DFT results

Experimentally, KGaO2 (Pbca) has a volume of 15.07 Å³/atom (diffraction). KGaO2 (I-42d) was studied in OFR2, where its volume equals 14.8 Å³/atom.

Within r²SCAN+D3(BJ)-ATM, TiSiO4 (I-4m2) (remark: doubtful) is found to have a mean electron effective mass of 1.12 m_e.

Within OFR2, Cs$_2$RhClBr$_5$ (I4mm, #107) is found to have a net magnetic moment of 0.11 μB/atom.

Within hybrid DFT (HSE06), AlLa (Pm-3m, #221) (same cell size and shape as MgLa) is found to have a density of states within about 0.2 eV of the Fermi level of 0.325 states/eV per atom and a mean Fermi velocity of 5.727 10⁵ m/s.

Within DFT (r2SCAN), gold(III) phosphate (C2/c, #15) is found to have a volume of 14.2 Å³/atom.

MgHg$_2$Zn$_2$S$_5$ (R3m, #160) was studied in DFT (r2SCAN) (remark: without LO-TO splitting), where its highest zone-center phonon frequency equals 382 cm-1.

Within DFT-PBEsol, EuPdGe$_3$ (I4mm, #107) is found to have a lowest optical phonon at the zone centre (negative if imaginary) of 82.44 cm⁻¹.

Within DFT-PBEsol, HgCd$_4$SSe$_4$ (R3m, #160) (remark: without LO-TO splitting) is found to have a highest zone-center phonon frequency of 271 cm-1.

GaAlAsSb (P3m1, #156) was studied in DFT-PBEsol, where its bulk modulus equals 59 GPa.

Within WC, Nb2Ti2CN (Pm) (on the lattice of Hf2Ti2CN) is found to have a density of states within about 0.2 eV of the Fermi level of 0.521 states/eV per atom.

Co$_2$NiGe$_2$ (R3m, #160) (-1.6% axial strain in the [11-20] direction) was studied in DFT-PBEsol, where its density of states within about 0.2 eV of the Fermi level equals 0.501 states/eV per atom, its energy relative to the unstrained cell equals 1.466 meV/atom and its uniaxial stress, positive in tension equals -2.417 GPa.

Cs$_2$AgPbF$_6$ (Fm-3m, #225) was studied in DFT (r2SCAN), where its lattice constant a equals 9.216 Å, its density equals 5.897 g/cm³ and its mean distance to the nearest neighbour equals 2.492 Å.

CuHg$_2$GaS$_4$ (I-4, #82) was studied in DFT (r2SCAN), where its highest zone-centre vibration of the computed cell equals 338.2 cm⁻¹.

K$_6$H$_4$IBr (C2/m, #12) was studied in hybrid DFT (HSE06) (remark: without LO-TO splitting), where its highest zone-center phonon frequency equals 693 cm-1.

Within PET-OMAD-S (machine-learned potential), Ga$_3$BP$_4$ (Cm, #8) is found to have a formation energy of -0.26 eV/atom.

Ti$_2$NbMoN$_2$ (Imm2, #44) (same cell size and shape as Ti$_2$VMoN$_2$) was studied in hybrid DFT (HSE06), where its calculated band gap equals 0.00 eV.

stannite Ag$_2$CdSnS$_4$ was studied in vdW-DF-cx, where its calculated band gap equals 0.15 eV.

ZrTaSi$_2$Te$_2$ (Imma, #74) was studied in SevenNet-l3i5 (machine-learned potential) (remark: doubtful: it includes the strain energy of another functional's geometry), where its formation energy equals -0.61 eV/atom.

Within DFT (LDA), AgAuIn4 (P4/mmm) is found to have a density of states within about 0.2 eV of the Fermi level of 0.377 states/eV per atom.

Within SevenNet-l3i5 (machine-learned potential), NbVW2 (P4/mmm) is found to have an elastic constant C44 of 55.87 GPa, a Poisson's ratio (Hill average) of 0.404, a longitudinal speed of sound in a polycrystal of 4.986 km/s, a transverse speed of sound in a polycrystal of 1.999 km/s and an elastic Debye temperature of 268.0 K.

Within LDA+SOC, Ga$_2$TeS (R3m, #160) is found to have a mean electron effective mass of 0.34 m_e.

ScInN2 (P3m1) (at 12 GPa) was studied in DFT-PBEsol, where its volume equals 13.1 Å³/atom.

YZrSnC (P6$_3$mc, #186) was studied in rVV10, where its density of states within about 0.2 eV of the Fermi level equals 0.280 states/eV per atom.

Within r²SCAN+D3(BJ), Zr$_6$Se$_3$S (Amm2, #38) is found to have a highest zone-centre vibration of the computed cell of 292.4 cm⁻¹ and an energy of mixing from Zr3Se2 and Zr3S2 in the I4/mmm structure of 9.305 meV/atom.

CaOsO$_4$ (I4$_1$/a, #88) was studied in PBEsol+SOC, where its net magnetic moment equals 0.00 μB/atom.

Within DFT (r2SCAN), Ag$_2$CuSbS$_4$ (I-42m, #121) is found to have a lattice constant a of 5.451 Å, a lattice constant c of 12.05 Å, a density of 4.910 g/cm³ and a mean distance to the nearest neighbour of 2.378 Å.

Cd$_2$Fe$_3$Si (R-3m, #166) (+1.6% equibiaxial strain in (0001)) was studied in hybrid DFT (HSE06), where its calculated band gap equals 0.00 eV.

Within DFT-PBEsol, MgTeO4 (I-4) (on the lattice of MgSeO4) is found to have a lowest optical phonon at the zone centre (negative if imaginary) of 115.7 cm⁻¹.

CuNbVO6 (P1) was studied in DFT-PBEsol, where its largest spin moment on one atom equals 0.574 μB.

TaGeSi (P4/mmm, #123) was studied in hybrid DFT (HSE06), where its density of states within about 0.2 eV of the Fermi level equals 0.220 states/eV per atom.

PtZnAu$_2$ (I4/mmm, #139) was studied in DFT-PBEsol, where its density of states within about 0.4 eV of the Fermi level equals 0.326 states/eV per atom, its shear modulus (Hill average) equals 43.54 GPa, its Young's modulus (Hill average) equals 120.5 GPa, its highest zone-centre vibration of the computed cell equals 174.9 cm⁻¹, its Poisson's ratio (Hill average) equals 0.384 and its longitudinal speed of sound in a polycrystal equals 3.660 km/s.

Sn3InO (Pm-3m) (+1% biaxial strain in the (001) plane) was studied in DFT (LDA), where its density of states within about 0.2 eV of the Fermi level equals 0.392 states/eV per atom, its energy relative to the unstrained cell equals 1.575 meV/atom and its mean in-plane stress, positive in tension equals 1.249 GPa.